Calculations on As2S3 (arsenious sulfide) in R-3m with r²SCAN+rVV10 yield a shear elastic modulus of 27.3 GPa, a Young's modulus of 67.3 GPa, a lateral contraction ratio ν of 0.23, a theoretical density of 4.01 g cm⁻³, a bulk modulus of elasticity of 34.6 GPa and an A_U of 2.6. Experimentally, As2S3 (amorphous) has a shear modulus of 6 GPa and a Poisson's ratio of 0.305 (glass). Experimentally, As2S3 (amorphous, glass) has a Young's modulus of 15.8 GPa. Experimentally, As2S3 (monoclinic alpha (orpiment), P21/c) has a bulk modulus of 13.3 GPa (300 K, high-pressure powder XRD). Experimentally, As2S3 (orpiment, P21/c) has a density of 3.5 g/cm³ (specific gravity of mineral).
Calculations on NiZn3 in P63/mmc with r2SCAN yield a shear elastic modulus of 49.8 GPa, a Young's modulus of 133 GPa, a lateral contraction ratio ν of 0.33, a theoretical density of 8.42 g cm⁻³, a bulk modulus of elasticity of 134 GPa and an A_U of 0.28.
With r2SCAN, we obtain for Nb4InC3 in P6_3/mmc a shear elastic modulus of 142 GPa, a Young's modulus of 349 GPa, a lateral contraction ratio ν of 0.23, a theoretical density of 8.02 g cm⁻³, a bulk modulus of elasticity of 218 GPa and an A_U of 0.03.
With r2SCAN, we obtain for Eu2MgIrO6 in P21/c a shear elastic modulus of 68.4 GPa, a Young's modulus of 180 GPa, a lateral contraction ratio ν of 0.32, a theoretical density of 8.61 g cm⁻³, a bulk modulus of elasticity of 162 GPa and an A_U of 0.19.
Calculations on Cu2ScO4 in I4_1/a with r2SCAN yield a shear elastic modulus of 77.2 GPa, a Young's modulus of 204 GPa, a lateral contraction ratio ν of 0.32, a theoretical density of 5.67 g cm⁻³, a bulk modulus of elasticity of 186 GPa and an A_U of 0.50.
With r²SCAN+rVV10, we obtain for TaW2Se4S2 in R3m a shear elastic modulus of 36.1 GPa, a Young's modulus of 88.6 GPa, a lateral contraction ratio ν of 0.23, a theoretical density of 8.47 g cm⁻³, a bulk modulus of elasticity of 41.1 GPa and an A_U of 5.0.
Calculations on CsSi(P2O7)F in P2_1 with r2SCAN yield a shear elastic modulus of 24.0 GPa, a Young's modulus of 60.2 GPa, a lateral contraction ratio ν of 0.26, a theoretical density of 3.36 g cm⁻³, a bulk modulus of elasticity of 37.2 GPa and an A_U of 2.8.
Calculations on Y6RuRh5 in Cmmm with r2SCAN yield a shear elastic modulus of 43.5 GPa, a Young's modulus of 116 GPa, a lateral contraction ratio ν of 0.34, a theoretical density of 8.01 g cm⁻³, a bulk modulus of elasticity of 118 GPa and an A_U of 0.08.
Calculations on LaCuMgTe3 in P2_1/m with r²SCAN+rVV10 yield a shear elastic modulus of 24.6 GPa, a Young's modulus of 62.9 GPa, a lateral contraction ratio ν of 0.28, a theoretical density of 6.04 g cm⁻³, a bulk modulus of elasticity of 46.2 GPa and an A_U of 0.57.
With r²SCAN+rVV10, we obtain for La3SeS3 in R-3 a shear elastic modulus of 32.3 GPa, a Young's modulus of 83.9 GPa, a lateral contraction ratio ν of 0.30, a theoretical density of 5.11 g cm⁻³, a bulk modulus of elasticity of 69.5 GPa and an A_U of 0.06.
Calculations on Zr3PdPtAuZn3 in P-6 with r2SCAN yield a shear elastic modulus of 45.9 GPa, a Young's modulus of 124 GPa, a lateral contraction ratio ν of 0.35, a theoretical density of 10.2 g cm⁻³, a bulk modulus of elasticity of 140 GPa and an A_U of 1.5.
With r2SCAN, we obtain for HfPd7As2 in I4/mmm a shear elastic modulus of 43.3 GPa, a Young's modulus of 119 GPa, a lateral contraction ratio ν of 0.38, a theoretical density of 10.9 g cm⁻³, a bulk modulus of elasticity of 162 GPa and an A_U of 0.88.
With r2SCAN, we obtain for SrPdAl in Pbcm a shear elastic modulus of 24.8 GPa, a Young's modulus of 64.7 GPa, a lateral contraction ratio ν of 0.31, a theoretical density of 5.30 g cm⁻³, a bulk modulus of elasticity of 52.9 GPa and an A_U of 1.6.
With r2SCAN, we obtain for La5Co2Ag in I4/mcm a shear elastic modulus of 5.5 GPa, a Young's modulus of 15.8 GPa, a lateral contraction ratio ν of 0.43, a theoretical density of 6.95 g cm⁻³, a bulk modulus of elasticity of 37.1 GPa and an A_U of 7.4.
Calculations on AgMg2GaS4 in I-42m with r2SCAN yield a shear elastic modulus of 21.1 GPa, a Young's modulus of 56.9 GPa, a lateral contraction ratio ν of 0.35, a theoretical density of 3.33 g cm⁻³, a bulk modulus of elasticity of 63.2 GPa and an A_U of 1.1.
Calculations on VPdPtAu in P4mm with r2SCAN yield a shear elastic modulus of 58.2 GPa, a Young's modulus of 157 GPa, a lateral contraction ratio ν of 0.35, a theoretical density of 14.8 g cm⁻³, a bulk modulus of elasticity of 178 GPa and an A_U of 0.59.
Calculations on Hf5ZrC6 in C2/m with r2SCAN yield a shear elastic modulus of 191 GPa, a Young's modulus of 453 GPa, a lateral contraction ratio ν of 0.19, a theoretical density of 11.6 g cm⁻³, a bulk modulus of elasticity of 243 GPa and an A_U of 0.01.
Calculations on TiMnAu6 in C2/m with r2SCAN yield a shear elastic modulus of 38.0 GPa, a Young's modulus of 105 GPa, a lateral contraction ratio ν of 0.38, a theoretical density of 15.7 g cm⁻³, a bulk modulus of elasticity of 151 GPa and an A_U of 1.1.
Calculations on Ag3IrF7 in Cm with r2SCAN yield a shear elastic modulus of 8.0 GPa, a Young's modulus of 22.7 GPa, a lateral contraction ratio ν of 0.41, a theoretical density of 6.76 g cm⁻³, a bulk modulus of elasticity of 40.5 GPa and an A_U of 8.5.
Calculations on Eu2PdSi3 in P6/mmm with r2SCAN yield a shear elastic modulus of 52.3 GPa, a Young's modulus of 128 GPa, a lateral contraction ratio ν of 0.22, a theoretical density of 6.40 g cm⁻³, a bulk modulus of elasticity of 72.0 GPa and an A_U of 0.44.
With r2SCAN, we obtain for MoPd4Pt5 in P4/mmm a shear elastic modulus of 74.7 GPa, a Young's modulus of 203 GPa, a lateral contraction ratio ν of 0.36, a theoretical density of 16.5 g cm⁻³, a bulk modulus of elasticity of 236 GPa and an A_U of 0.48.
With r2SCAN, we obtain for Pd6B in C2/c a shear elastic modulus of 41.9 GPa, a Young's modulus of 116 GPa, a lateral contraction ratio ν of 0.39, a theoretical density of 11 g cm⁻³, a bulk modulus of elasticity of 173 GPa and an A_U of 0.43.
Calculations on La2AuO2 in I4/mmm with r2SCAN yield a shear elastic modulus of 21.5 GPa, a Young's modulus of 58.5 GPa, a lateral contraction ratio ν of 0.36, a theoretical density of 7.93 g cm⁻³, a bulk modulus of elasticity of 69.4 GPa and an A_U of 5.7.
Calculations on Ba2RhO4 in I4/mmm with r2SCAN yield a shear elastic modulus of 50.1 GPa, a Young's modulus of 132 GPa, a lateral contraction ratio ν of 0.32, a theoretical density of 6.86 g cm⁻³, a bulk modulus of elasticity of 118 GPa and an A_U of 0.41.
Calculations on K2Fe2O(BO3)2 in P321 with r²SCAN+U yield a shear elastic modulus of 18.3 GPa, a Young's modulus of 48.6 GPa, a lateral contraction ratio ν of 0.33, a theoretical density of 2.82 g cm⁻³, a bulk modulus of elasticity of 45.3 GPa and an A_U of 1.2.
With r2SCAN, we obtain for Sc2ZrO in P6_3/mmc a shear elastic modulus of 64.0 GPa, a Young's modulus of 160 GPa, a lateral contraction ratio ν of 0.25, a theoretical density of 4.70 g cm⁻³, a bulk modulus of elasticity of 106 GPa and an A_U of 0.20.
Calculations on TaPt3Zn2 in P4/mmm with r2SCAN yield a shear elastic modulus of 85.4 GPa, a Young's modulus of 226 GPa, a lateral contraction ratio ν of 0.32, a theoretical density of 16.7 g cm⁻³, a bulk modulus of elasticity of 211 GPa and an A_U of 0.58.
With r2SCAN, we obtain for LaAg5 in F-43m a shear elastic modulus of 23.0 GPa, a Young's modulus of 63.3 GPa, a lateral contraction ratio ν of 0.38, a theoretical density of 9.17 g cm⁻³, a bulk modulus of elasticity of 86.0 GPa and an A_U of 0.00.
With r2SCAN, we obtain for monoclinic palladium diselenide a shear elastic modulus of 31.5 GPa, a Young's modulus of 78.9 GPa, a lateral contraction ratio ν of 0.25, a theoretical density of 6.96 g cm⁻³, a bulk modulus of elasticity of 48.8 GPa and an A_U of 1.6. In experiments on PdSe2 (distorted pyrite-type orthorhombic, Pbca), the density is 6.77 g/cm³.
Calculations on MgPd3Ag in C2/c with r2SCAN yield a shear elastic modulus of 44.2 GPa, a Young's modulus of 120 GPa, a lateral contraction ratio ν of 0.35, a theoretical density of 9.59 g cm⁻³, a bulk modulus of elasticity of 134 GPa and an A_U of 1.5.
Calculations on SrLaPt2In4 in Amm2 with r2SCAN yield a shear elastic modulus of 28.2 GPa, a Young's modulus of 74.8 GPa, a lateral contraction ratio ν of 0.33, a theoretical density of 9.25 g cm⁻³, a bulk modulus of elasticity of 68.5 GPa and an A_U of 1.2.
Calculations on Sc2Fe3Al in P6_3/mmc with r2SCAN yield a shear elastic modulus of 67.3 GPa, a Young's modulus of 166 GPa, a lateral contraction ratio ν of 0.23, a theoretical density of 5.15 g cm⁻³, a bulk modulus of elasticity of 103 GPa and an A_U of 0.09.